Computed values

NbMoN₂ (niobium molybdenum nitride) (No. 187), neutral V(Nb), supercell of 36 atoms; PBEsol; near-Fermi-level density of states (DOS, window half-width ≈ 0.4 eV): 0.432 states/eV per atom
Ta₄CN (No. 164), neutral N(C), supercell of 24 atoms; r2SCAN; near-Fermi-level density of states (DOS, window half-width ≈ 0.4 eV): 0.368 states/eV per atom
Hf₂Zr₂Si₃GeO₁₆ (No. 115); PBEsol; energy relative to the composition-weighted average of HfZrSi₂O₈ and HfZrGe₂O₈ in their I-4m2 forms: 4.581 meV per atom
β-NaFeO2-type LiInSe₂; PBE; unit-cell parameter a: 7.326 Å; lattice parameter b: 8.556 Å; c-axis length: 6.924 Å [observed: a = 7.204, b = 8.428, c = 6.805 Å (powder XRD, on the paper's own axes)]
PbSnO₂ (lead tin oxide) (No. 99), two-dimensional (2D) nanosheet, thickness 1 layer; rev-vdW-DF2 (remark: doubtful); electron affinity χ: 2.12 eV
cubic BAs (F-43m), (110) surface, 10.2 Å film; PBE; electron affinity χ: 4.72 eV
ScInAlN₃ (scandium indium aluminum nitride) (No. 156), neutral V(Sc), supercell of 24 atoms; LDA (remark: doubtful); net spin magnetic moment per cell: 0.278 μ_B; maximum site-projected spin moment: 0.027 μ_B
V3RuCo2Si3 (Imm2); MACE-MPA-0 (machine-learned potential); polycrystalline shear modulus in the Voigt-Reuss-Hill approximation: 31.55 GPa; E_VRH: 87.91 GPa
Nb2CS2 (R-3m), sheet, 3 layers; optB88-vdW; near-Fermi-level density of states (DOS, window half-width ≈ 0.2 eV): 0.309 states/eV per atom
PtPdSi (I-4m2), neutral Si vacancy, 24-atom cell; PBEsol; average outward breathing displacement of the defect's nearest neighbours: -0.035 Å; largest displacement of a host atom: 0.080 Å
Ti3N2 (R-3c), (0001) surface, 4.8 Å film; BLYP; calculated energy band gap: 0.00 eV
VSiC2 (P3m1); MACE-MPA-0 (machine-learned potential) (remark: without LO-TO splitting); top zone-centre optical mode: 733 1/cm
Sr₆Ca₅La₃ intermetallic (No. 6); PBEsol; avg. distance from Ca to its 12 NNs: 3.911 Å; avg. distance from La to its 12 NNs: 3.927 Å
InGaSSe, neutral V(Ga) in a sheet, 36-atom simulation cell, with respect to the elemental phases; PBEsol; formation enthalpy: 2.43 eV
VTaO₄ (vanadium tantalum oxide) (No. 31); PBE; E_f: -2.63 eV per atom
Ga₂Al₃PSb₄ (No. 160); PBEsol (remark: without LO-TO splitting); top zone-centre optical mode: 412 1/cm
Ti₂CN (No. 166), (11-20) face, 4.5 Å thick film; PBE; average nearest-neighbor distance: 2.089 Å; distance between the top and bottom atomic planes of the slab: 3.161 Å; minimum distance between any two atoms: 2.047 Å
MgZnSe₂ (magnesium zinc selenide) (No. 160), (11-20) face, 10.2 Å thick film; WC; ionization potential (IP): 5.91 eV
InAl₂BP₄ (No. 156), (11-20) face, 3.8 Å thick film; PBE0@PBE; electron affinity χ: 3.22 eV
alpha-Ga₂O₃, neutral V(Ga), supercell of 40 atoms; r2SCAN; net spin magnetic moment per cell: 3 μ_B; maximum site-projected spin moment: 0.487 μ_B
Ti4Ni3PtSi4 (P-43m); PET-OMat-S (machine-learned potential); transverse wave speed c_T in a polycrystalline solid: 3.769 km s⁻¹; Debye temperature (elastic): 504.4 K
In2TeSe (P4/mmm); AM05; near-Fermi-level density of states (DOS, window half-width ≈ 0.2 eV): 0.442 states/eV per atom; mean magnitude of the group velocity on the Fermi surface: 8.371 10⁵ m/s
CaCdBr4 (C2/m); CHGNet 0.3.0+D3(BJ) (machine-learned potential); V/N: 31.3 Å³ per atom
Ni2GeSi (P21/m), (010) surface, 6.8 Å film; PW91; near-Fermi-level density of states (DOS, window half-width ≈ 0.2 eV): 0.446 states/eV per atom
L12 Pd3Pt (Pm-3m), neutral Pd-on-Pt antisite, 32-atom cell, Pd-rich; PBEsol; formation enthalpy: 0.02 eV
TaMoS₄ (tantalum molybdenum sulfide) (No. 187); PBE+D3(BJ); bulk elastic modulus: 60 GPa
SrSi₂ (strontium silicide), (11-20)-oriented film, thickness ~10 Å, Ba replacing the outermost Sr atoms; PBE; vacuum work function: 3.03 eV
Ag2AlInCl8 (P-1); r2SCAN; electron effective mass m*: 0.61 m_0
FeMn intermetallic (No. 221); r2SCAN (remark: doubtful: the cells may differ in a second way, such as a distortion that only some of them made, so their differences needn't come from the stated change); near-Fermi-level density of states (DOS, window half-width ≈ 0.2 eV): 1.178 states/eV per atom
SbAsP₂ (No. 1), two-dimensional (2D) nanosheet, thickness 1 layer; PBE+D3(BJ); cleavage energy E_cl: 0.68 J/m^2
TaNb₃PN₃ (No. 6); PET-OMat-S (machine-learned potential); E_f: -0.90 eV per atom
K₂Pb₂Si₂O₇ (No. 147), N(O) (2-fold site), 1 in every 14 substituted; PBE; unit-cell parameter a: 5.733 Å; c-axis length: 7.905 Å; average nearest-neighbor distance at the 2-coordinate dopant site: 1.733 Å; relative change in volume per atom: 0.620 %